First-principles data

Calculations on Au2Er [I4/mmm] with BEEF-vdW yield a lattice constant a of 3.740 Å and a lattice constant c of 9.115 Å. When Au2Er (I4/mmm) is measured, a = 3.665, c = 8.932 Å (CaC2 type). With PBE0, we obtain for hedenbergite (FeCaSi2O6) an isotropic shear modulus of 48.1 GPa, an isotropic Young's modulus of 126 GPa, an isotropic Poisson's ratio of 0.307, an elastic constant C11 of 200 GPa, an elastic constant C12 of 79.9 GPa and an elastic constant C13 of 62.3 GPa. As measured, it has a shear modulus of 61 GPa (hedenbergite). Calculations on CsScSe2O6 [Pnma] with r²SCANh yield a formation energy of -1.9 eV per atom. With DFT (PBE), we obtain for sillenite Bi12SiO20 a volume of 16 Å³ per atom. In the lab, it shows a volume of 15.63 Å³/atom (diffraction). With PBE+D3, we obtain for LaCuOS [P4/nmm] a volume of 16 Å³ per atom. Measurements on it find a volume of 17.00 Å³/atom (diffraction). With rev-vdW-DF2, we obtain for cubic BaF2 [Fm-3m] a bulk modulus of 58 GPa. In the lab, it shows a bulk modulus of 57.8 GPa (frankdicksonite, single crystal, 298 K, adiabatic). With rVV10, we obtain for witherite (BaCO3) [Pnma] a formation energy of -2.4 eV per atom. Experiment gives it a formation enthalpy of -1213 kJ/mol, or -2.5144 eV/atom (witherite, 298 K). Calculations on D03-ordered AlFe3 with DFT-LDA yield a lattice constant a of 5.541 Å. Experiment gives it a = 5.792 Å (BiF3 type (D03)). With B3LYP, we obtain for RbClO3 [R3m] (remark: without LO-TO splitting) a highest zone-center phonon of 943 cm⁻¹. With revPBE, we obtain for OsNaO3 [Pnma] a formation energy of -1.1 eV per atom. Calculations on sphene (TiCaSiO5) [C2/c] with r2SCAN meta-GGA yield a cohesive energy of 6.53 eV per atom. Calculations on gamma-Ge3N4 [Fd-3m] with revPBE+D3 yield an elastic constant C33 of 370 GPa, an elastic constant C44 of 223 GPa and an elastic constant C66 of 223 GPa. With r²SCAN+D3, we obtain for OsSe2 [Pa-3] a volume of 18 Å³ per atom. Experimentally, it has a volume of 17.52 Å³/atom (diffraction). With HLE17, we obtain for Bi2I4O13 [P2_12_12_1] (r2SCAN-optimized structure) a calculated band gap of 3.6 eV. With DFT (PBEsol), we obtain for In3Ru [P4_2/mnm] a lattice constant a of 6.983 Å and a lattice constant c of 7.234 Å. As measured, it has a = 7.003, c = 7.247 Å (diffraction). Calculations on Bi2O2Se [I4/mmm] with PBE+D3 (remark: of the electrons alone, at long wavelengths) yield a refractive index of 3.55 and a birefringence of 0.503.